formula, symmetry, system, method, remark, calculated electronic band gap [eV], expt.
SiC (carborundum), P3m1, -, HSE06, -, 2.68, "SiC (8-layer polytype, P63mc): band gap = 2.8 eV (optical)"
ordered Cd₀.₂Zn₀.₈S₀.₈Te₀.₁Se₀.₁, Pm, "ε = +1.5% along [100], all other strain components zero", HSE06@PBE, -, 1.48, -
Mo-Ru-Ni-Al compound MoRu₂Ni₂Al₄, P3m1, constrained to the MoRu₂Pt₂Al₄ lattice, PBEsol, -, 0.00, -
TiReS₂Se₂, P-6m2, constrained to the NbReS₂Se₂ lattice, LDA, -, 0.00, -
glaserite-type K₁.₅Na₀.₅CrO₄, -, -, PBEsol, -, 3.00, -
ordered Si₀.₅Ge₂.₅N₄, Pm, -, HSE06@PBE, -, 4.12, -
BaMn₂SbBi, P3m1, constrained to the CaMn₂SbBi lattice, LDA, -, 0.00, -
Ga₅BAs₆, P3m1, "biaxial ε_∥ = +3%, (10-10) plane", HSEsol, doubtful: the gap is so narrow that the bands may be crossed or inverted, 0.11, -
CsCl-type TlBr, Pm-3m, -, PBE0, -, 3.30, band gap = 2.68 eV (CsCl type)
ordered Mg₀.₅Zn₀.₅Te, P3m1, "biaxial ε_∥ = -1.6%, (0001) plane", HSE03, -, 2.11, -
VSnSe₃S, -, "2D sheet, -0.8% in-plane biaxial strain", RPBE, -, 0.00, -
β-trigermanium tetranitride, P6₃/m, -, HSE06@PBE, -, 3.63, -
cobalt palladium nickel silicide CoPdNiSi₆, Imm2, +1.6% uniaxial strain parallel to [010], r2SCAN, -, 0.00, -
ordered Mo₀.₅W₀.₅S₂, -, 2D sheet, LAK, -, 1.87, -
InVO₄ (indium orthovanadate), Cmmm, -, LDA, -, 0.56, -
ordered In₀.₂₅Al₀.₇₅P, Pm, -, HSE06@PBE, -, 2.27, -
rhombohedral barium metatitanate, -, +1% uniaxial strain parallel to [0001], GW (G₀W₀@PBEsol), -, 4.41, unstrained BaTiO3 (P4mm): band gap = 3.3 eV
B1 indium mononitride, -, constrained to the ZrN lattice, LDA (VWN), -, 0.30, unstrained InN (P63mc): band gap = 0.69 eV
ordered Ge₁.₅Si₁.₅N₄, P-6, "biaxial ε_∥ = -2.25%, (0001) plane", PBE, -, 3.31, -
CdHgZr2S6, R32, +0.8% biaxial strain in the (0001) plane, PBE0@PBE, -, 2.58, -
hafnium zirconium sulfide Hf₂ZrS₆, R-3, "biaxial ε_∥ = +2%, (0001) plane", HSE06@PBE, -, 1.86, -
ordered Ta₀.₅Nb₀.₅C, Fd-3m, -, PBEsol, -, 0.00, -
iron vanadium oxide FeVO₃, R3c, "biaxial ε_∥ = +1.5%, (0001) plane", r2SCAN, -, 0.00, -
RbCdF3, Pm-3m, on the lattice of CsCdF3, PBE, -, 3.04, -
scandium gallium aluminum oxide ScGa₂AlO₆, R3, constrained to the ScIn₂AlO₆ lattice, HSE06, -, 3.82, -
Co-Pt-Pd-Ni compound CoPtPdNi, Cmmm, -, PBE, -, 0.00, -
Hf₃ReS₄Se₄, P3m1, under 4 GPa pressure, optB88-vdW, -, 0.00, -
ordered TiNb₀.₅Ta₀.₅Si₂, Pmmm, "ε_biax = +1.6% in the (010) plane, all other strains zero", rSCAN, -, 0.00, -
zinc-blende CdS, F-43m, "+2% uniaxial strain along [111], other dimensions held", AM05, -, 1.17, "unstrained CdS (zincblende, F-43m): band gap = 2.53 eV"
Ga₃P₂As, F222, -, HSE06@PBE, -, 1.82, -
Mg-Li-Pd compound Mg₂LiPd, Fm-3m, constrained to the Mg₂PtPd lattice, WC, -, 0.00, -
SiC3, P-6m2, -, HSE06, "doubtful: the step to a band edge, which was taken from another method's bands, may not hold here", 0.00, -